DFT results

| compound | space group | system | experiment | functional | result |
|---|---|---|---|---|---|
| MnPoO₃ | Pnma | - | - | DFT (r2SCAN) | largest atomic moment 4.14 μB; magnetisation 0.00 T; lead of parallel spins over the best other order -48 meV per magnetic atom |
| Tl₂Hg₃Te₄ | C2/c | - | volume = 31.42 Å³/atom (293 K, diffraction) | DFT-PBE | volume 35.5 Å³/atom |
| NOCl₃ | P2₁/m | - | - | r2SCAN+D4 | energy of formation -0.09 eV/atom |
| Mn₃CoGe | P2₁3 | - | - | DFT (r2SCAN) | net moment 0.00 μB/atom |
| NaCuSnSe₂ | P4/nmm | - | - | hybrid DFT (HSE06) | calculated least direct gap 0.68 eV; density 5.31 g/cm³; energy above competing phases 37 meV/atom |
| Y₂Si₂O₇ | P2₁/c | - | - | DFT (r2SCAN) | energy of formation -3.48 eV/atom |
| CsRbZrF₆ | P3m1 | - | - | DFT (r2SCAN) | energy of formation -3.68 eV/atom |
| NiF₃ | R-3 | start: HSE06 | - | spin-polarised G0W0@HSE06 | margin from the conduction edge up to the lowest empty d level by G0W0 from HSE06 0.00 eV |
| NaAuS₂ | P4/mbm | - | - | DFT (r2SCAN) | energy of formation -0.57 eV/atom |
| Y3Ge2 | P4/mbm | - | - | DFT (r2SCAN) | density 5.59 g/cm³; energy above competing phases 80 meV/atom; cohesive energy 4.91 eV/atom; states at Fermi level 0.54 per eV per atom |
| Sc3Ru2Be4 | P-62m | - | - | the learned potential PET-MAD, at its own relaxed structure and not DFT's | volume, as a learned potential alone relaxes it 14.09 Å³ per atom; formation energy, as a learned potential alone relaxes it -0.238 eV per atom; energy above rivals, as a learned potential alone relaxes it 194 meV per atom |
| Cs₂NaSe₂ | I4/mmm | - | - | DFT-PBE | energy of formation -1.01 eV/atom |